MACE-MPA-0 (machine-learned potential) predicts that Al2B3N2P3 (Cm) (+1.5% uniaxial strain along [010]) has an E_strain of 1.141 meV atom⁻¹ and a uniaxial stress (tension positive) of 2.011 GPa.
Measurements on SrZrO3 (Pnma) find a volume of 13.79 Å³/atom (diffraction). r2SCAN+rVV10 predicts that SrZrO3 (P4mm) has a volume of 14.2 Å³/atom.
PW91 predicts that Ba3HfTi2O9 (Pmm2, orthorhombic) has a theoretical minimum direct band gap of 2.527 eV.
PBEsol predicts that Sr2ScMnO5F (Pmmm) (remark: not the ground state; doubtful) has a density of electronic states g(E) within roughly 0.2 eV on either side of the Fermi level of 0.119 states/eV per atom and a spin polarization P close to the Fermi level of 94.14 %.
GFN1-xTB (tight binding) predicts that WSSe (P-6m2) (P-6m2 order with 30% unlike pairs) has a ΔE vs. P63mc order of -3.750 meV atom⁻¹.
MACE-MPA-0 (machine-learned potential) predicts that CuInSe2 (Pmn21) has a ΔE vs. I-42d order of 51.20 meV atom⁻¹.
SevenNet-0 (machine-learned potential) gives Ni4Mg3Si3 (Pm, monoclinic) a frequency of the lowest Γ-point optical mode (negative values denote imaginary frequencies) of 86.47 cm⁻¹.
PW91 gives Fe3In2 (R-3m, rhombohedral) a density of electronic states g(E) within roughly 0.2 eV on either side of the Fermi level of 0.931 states/eV per atom, a spin polarization P close to the Fermi level of -49.43 % and a highest spin magnetic moment among all atomic sites of 2.203 Bohr magnetons.
r²SCAN gives HfRhSn (P-62m, hexagonal) a volume of 18.8 Å³/atom.
SevenNet-0 (machine-learned potential) gives PbZn2S2Se (P3m1, trigonal) a volume of 25.2 Å³/atom.
PBE gives Ge3Si3N8 (Pm, monoclinic) (-1% uniaxial strain along [001]) a volume of 11.6 Å³/atom.
LDA gives MgAu2SiS4 (Pmn21) (remark: doubtful) a hole effective mass (harmonic mean over directions) of 0.746 mₑ.